DFT results

compound & symmetry & system & theory & remark & result & expt. \\
\hline
RbInMo2O8 & P-3m1 & neutral Mo vacancy, 36-atom cell & HISS & - & theoretical largest spacing between adjacent energy levels near the Fermi level 4.377 eV; theoretical gap between the highest occupied and lowest unoccupied levels 4.377 eV; net spin magnetization integrated over the cell 6 μB; largest local spin magnetic moment μ$_{spin}$ 1.872 μB & - \\
(100)-oriented MgPt$_{2}$Al surface & I4/mmm, no. 139 & thickness t = 6.1 Å & vdW-DF-cx & - & WF 4.21 eV & - \\
YPd7Si2 & I4/mmm & (100) surface, 6.0 Å film & r²SCAN+D3(BJ) & doubtful: it includes the strain energy of another functional's geometry & E$_{surf}$ 1.93 J/m² & - \\
CoSnF$_{6}$ & R$\bar{3}$, no. 148 & - & LDA & - & largest local spin magnetic moment μ$_{spin}$ 2.751 μB & - \\
(110)-oriented Ti$_{6}$N$_{5}$ surface & C2/m, no. 12 & thickness t = 8.5 Å & PET-MAD-S 1.6 (machine-learned potential) & - & E$_{surf}$ 2.83 J/m² & - \\
Mn3Fe & P63/mmc & - & r²SCAN & - & N(E) within ~0.2 eV of E$_{F}$ 1.203 states/eV per atom & - \\
HgGa$_{2}$Se$_{3}$Te & P1, no. 1 & - & CAM-B3LYP & - & theoretical largest spacing between adjacent energy levels near the Fermi level 3.971 eV; theoretical gap between the highest occupied and lowest unoccupied levels 3.971 eV & - \\
(010)-oriented AuAg$_{3}$ surface & C2/m, no. 12 & thickness t = 7.2 Å & r²SCAN & - & mean nearest-neighbour (NN) spacing 2.823 Å; film thickness measured between the outermost atomic centers 5.668 Å; shortest interatomic distance 2.794 Å & - \\
Ti2Sn & P63/mmc & - & r²SCAN & - & lattice parameter along the a axis 4.735 Å; lattice constant c 5.620 Å; density 6.527 g cm⁻³; mean nearest-neighbour (NN) spacing 2.759 Å; shortest interatomic distance 2.734 Å & a = 4.653, c = 5.7 Å (diffraction) \\
BaB6 & Pm-3m & Cl substituting for B, 2.08% Cl & r²SCAN & doubtful & net spin magnetization integrated over the cell 0.000 μB & - \\
(0001)-oriented Nb$_{2}$W$_{4}$Mo$_{3}$ surface & P$\bar{3}$m1, no. 164 & thickness t = 8.2 Å & r²SCAN & - & mean nearest-neighbour (NN) spacing 2.606 Å; film thickness measured between the outermost atomic centers 6.832 Å; shortest interatomic distance 2.491 Å & - \\
(100)-oriented CaZn$_{3}$Al surface & I4mm, no. 107 & thickness t = 8.3 Å & HSE06 & - & WF 3.77 eV & - \\